Simulation summary

HSE12s predicts that a (10-10) film of Sc2Co3Al (about 9 Å thick (on the ordered crystal's own axes), with Ni for the outermost Co) has a theoretical band gap of 0.00 eV.
r2SCAN+SOC predicts that LaAu2ZnAl2 [P-3m1] has a N(E) within ~0.2 eV of EF of 0.457 states/eV per atom.
PBEsol+D3(BJ) gives MgZn5Ge3O12 [P1, No. 1] (remark: doubtful: it includes the strain energy of another functional's geometry) an enthalpy of formation of -1.67 eV atom⁻¹.
r²SCAN gives β-Al2TiO5 a lattice constant a of 3.592 Å, a lattice parameter b of 9.347 Å and a lattice parameter c of 9.671 Å. When it is measured, a = 3.593, b = 9.431, c = 9.637 Å (orthorhombic pseudobrookite type, powder, 300 K, Cmcm setting, time-of-flight neutron diffraction, on the paper's own axes).
r²SCAN gives a (10-10) film of Ti2NiAl3 (about 9 Å thick (on the ordered crystal's own axes), with Pt for the outermost Al) a N(E) within ~0.2 eV of EF of 0.571 states/eV per atom, a spin polarization near EF of -7.80 % and a largest on-site spin moment of 0.981 μ_B.
r²SCAN gives HfPt4Ni3 [C2/m] a N(E) within ~0.4 eV of EF of 0.805 states/eV per atom, a spin polarization near EF of -47.06 % and a largest on-site spin moment of 0.968 μ_B.
HSE06 predicts that Sr2LaCoMnO7 [I4mm] has a N(E) within ~0.4 eV of EF of 0.141 states/eV per atom, a spin polarization near EF of -0.96 % and a largest on-site spin moment of 2.665 μ_B.
r2SCAN+D3(BJ) gives a (010)-oriented surface of PdCu5Zn6 [Cmmm, No. 65] (t_film = 11.4 Å) a work function Φ of 4.57 eV.
HSE06 predicts that full-Heusler MnFe2Si has a N(E) within ~0.4 eV of EF of 0.726 states/eV per atom, a spin polarization near EF of -65.27 % and a largest on-site spin moment of 3.527 μ_B.
SG4 predicts that a (100)-oriented surface of LaAg5Zn7 [C2, No. 5] (t_film = 13.7 Å) (remark: doubtful: it includes the strain energy of another functional's geometry) has a surface energy γ of 1.23 J/m².
rVV10 predicts that Ge replacing Ga (site 6 of 8) in ordered GaTe0.125Se0.625S0.25 [P1, No. 1] (substitution level 1/16) (remark: doubtful: the moment doesn't fit the electron count, so bands are partly filled on this k-mesh) has a net spin magnetization integrated over the cell of 0.555 μ_B and a largest on-site spin moment of 0.079 μ_B.
r2SCAN+D3(BJ) predicts that neutral antisite Se on the S sublattice (site 3 of 7) in ordered Hf0.25Zr0.75S1.75Se0.25 [P3m1, No. 156] (calculated in a cell of 36 atoms) has a theoretical width of the largest electronic gap close to EF of 0.796 eV and a theoretical energy separation between the highest filled and lowest empty states of 0.796 eV.